Calculated properties

Mg3CdSb8 (space group C222), temperature: 600, bands: hse06, carriers: holes, doping: 19
functional: strained cells' levels (r2SCAN, without spin-orbit coupling)
holes' deformation potential: 1.2 eV

CuSbTeSe (space group P3m1)
functional: DFT-HSE06
volume: 26 Å³/atom

Sc2S3 (space group C2/m), (20-1) surface
functional: DFT-r2SCAN
surface energy: 0.4 J/m2

LaSc3O6 (space group Ia-3), temperature: 300, mass of: La, mass: 45.0
functional: Boltzmann equation in PET-MAD, on a structure that the potential relaxed and DFT didn't, with La's mass set to 45
mean lattice thermal conductivity at 300 K by the Boltzmann equation in a learned potential, with one element's mass changed: 2.03 W/(m K)
lattice thermal conductivity in its best direction at 300 K by the Boltzmann equation in a learned potential, with one element's mass changed: 2.03 W/(m K)
lattice thermal conductivity in its worst direction at 300 K by the Boltzmann equation in a learned potential, with one element's mass changed: 2.03 W/(m K)
ratio of the best direction's lattice thermal conductivity to the worst's at 300 K by the Boltzmann equation in a learned potential, with one element's mass changed: 1.00
mean lattice thermal conductivity with one isotope of each element at 300 K by the Boltzmann equation in a learned potential, with one element's mass changed: 2.03 W/(m K)
mean width of the phonons, as a share of their frequency, at 300 K by the Boltzmann equation in a learned potential, with one element's mass changed: 6.83 %

CuAu2TaTe4 (space group P-42c)
functional: DFT-r2SCAN
volume: 29 Å³/atom

HfMo2O8 (space group P-31c)
functional: r2SCAN+rVV10
magnetic moment: 0.0 μB/atom

Ti2TaN3 (space group P6_3/mmc)
functional: DFT-r2SCAN
magnetic moment: 0.0 μB/atom

K2BeGeS4 (space group C2)
functional: DFT-HSE06
theoretical band gap: 3.9 eV

GeTe3 (space group P3m1)
functional: DFT-r2SCAN
density: 6.09 g/cm³
energy above competing phases: 55 meV/atom
states at Fermi level: 0.08 per eV per atom

LiMo3N4 (space group Pbcm)
functional: DFT-r2SCAN
formation energy: -0.7 eV/atom

Ba2SiSb2As2 (space group Fdd2)
functional: DFT-r2SCAN
formation energy: -0.8 eV/atom

Bi5GaF6 (space group R32)
functional: DFT-HSE06
theoretical least direct gap: 1.55 eV

NaCuS2 (space group Cmcm)
functional: DFT-r2SCAN
density: 2.67 g/cm³
cohesive energy: 3.30 eV/atom

MgCdTe2 (space group P-4m2)
functional: r2SCAN+rVV10
magnetic moment: 0.0 μB/atom

Sc2TiC3 (space group P-3m1), spin-orbit: if heavy
functional: anisotropic Eliashberg theory in r2SCAN
superconducting temperature by anisotropic Eliashberg theory in r2SCAN, with any correction for spin-orbit coupling: 4.7 K

BeSiAs2 (space group P-4m2), temperature: 300
functional: Boltzmann equation in PET-MAD, on a structure that the potential relaxed and DFT didn't
mean lattice thermal conductivity at 300 K by the Boltzmann equation in a learned potential: 159.20 W/(m K)
lattice thermal conductivity in its best direction at 300 K by the Boltzmann equation in a learned potential: 176.17 W/(m K)
lattice thermal conductivity in its worst direction at 300 K by the Boltzmann equation in a learned potential: 125.24 W/(m K)
ratio of the best direction's lattice thermal conductivity to the worst's at 300 K by the Boltzmann equation in a learned potential: 1.41
mean lattice thermal conductivity with one isotope of each element at 300 K by the Boltzmann equation in a learned potential: 161.58 W/(m K)
mean width of the phonons, as a share of their frequency, at 300 K by the Boltzmann equation in a learned potential: 0.28 %

ZrNb2Be2Ge2 (space group Immm)
functional: DFT-PBEsol
magnetic moment: 0.0 μB/atom

BaCr2P2 (space group I4/mmm)
functional: DFT-r2SCAN
formation energy: -0.8 eV/atom

LaThBiTe (space group P4/nmm)
functional: DFT-r2SCAN
bulk modulus: 65 GPa

CuMnTe2 (space group I-42d)
functional: DFT-r2SCAN
formation energy: -0.3 eV/atom

NiCuBe2 (space group Fm-3m)
functional: DFT-r2SCAN
formation energy: -0.3 eV/atom

Rb12Th6Se19 (space group Cm)
functional: r2SCAN+rVV10
bulk modulus: 29 GPa

LiAlS2 (space group I-42d), temperature: 300, mass of: Li, mass: 108.0
functional: Boltzmann equation in r2SCAN, with Li's mass set to 108
share of the lattice thermal conductivity that is tunnelling between modes at 300 K by the Boltzmann equation in r2SCAN, with one element's mass changed: 2.17 %
share of the heat-carrying phonons' scattering that is by four-phonon collisions at 300 K by the Boltzmann equation in r2SCAN, with one element's mass changed: 10.8 %
free path beyond which half of the heat is carried at 300 K by the Boltzmann equation in r2SCAN, with one element's mass changed: 212.5 nm
lattice thermal conductivity along a at 300 K by the Boltzmann equation in r2SCAN, with one element's mass changed: 6.43 W/(m K)
lattice thermal conductivity along b at 300 K by the Boltzmann equation in r2SCAN, with one element's mass changed: 6.43 W/(m K)
lattice thermal conductivity along c at 300 K by the Boltzmann equation in r2SCAN, with one element's mass changed: 6.48 W/(m K)

alpha-SnS (space group Pnma)
functional: DFT-r2SCAN
bulk modulus: 25 GPa
measured: bulk modulus 36.6 GPa (synchrotron powder XRD under pressure)

HfVP (space group Pnma)
functional: DFT-r2SCAN
density: 9.71 g/cm³
energy above competing phases: -146 meV/atom
cohesive energy: 5.98 eV/atom
states at Fermi level: 0.42 per eV per atom

Ba2NbVO6 (space group I4/mmm)
functional: r2SCAN+U
density: 6.43 g/cm³
energy above competing phases: -8 meV/atom

Zn2I5Cl (space group C2/c)
functional: r2SCANh
magnetic moment: 0.0 μB/atom

LiNiGa2 (space group Fm-3m)
functional: phonons alone in r2SCAN, at 300 K
mean free path of electrons at 300 K in r2SCAN: 14.4 nm

V3Ru3Os2CuGe (space group R3m)
functional: DFT-r2SCAN
magnetic moment: 0.0 μB/atom

Li3UN3 (space group Pm-3m)
functional: DFT-HSE06
theoretical band gap: 1.0 eV

BeCl2 (space group P2_13)
functional: PBE0
theoretical band gap: 6.6 eV

Na2TaNbO4 (space group P-6m2)
functional: DFT-r2SCAN
density: 7.30 g/cm³
energy above competing phases: 22 meV/atom
cohesive energy: 5.93 eV/atom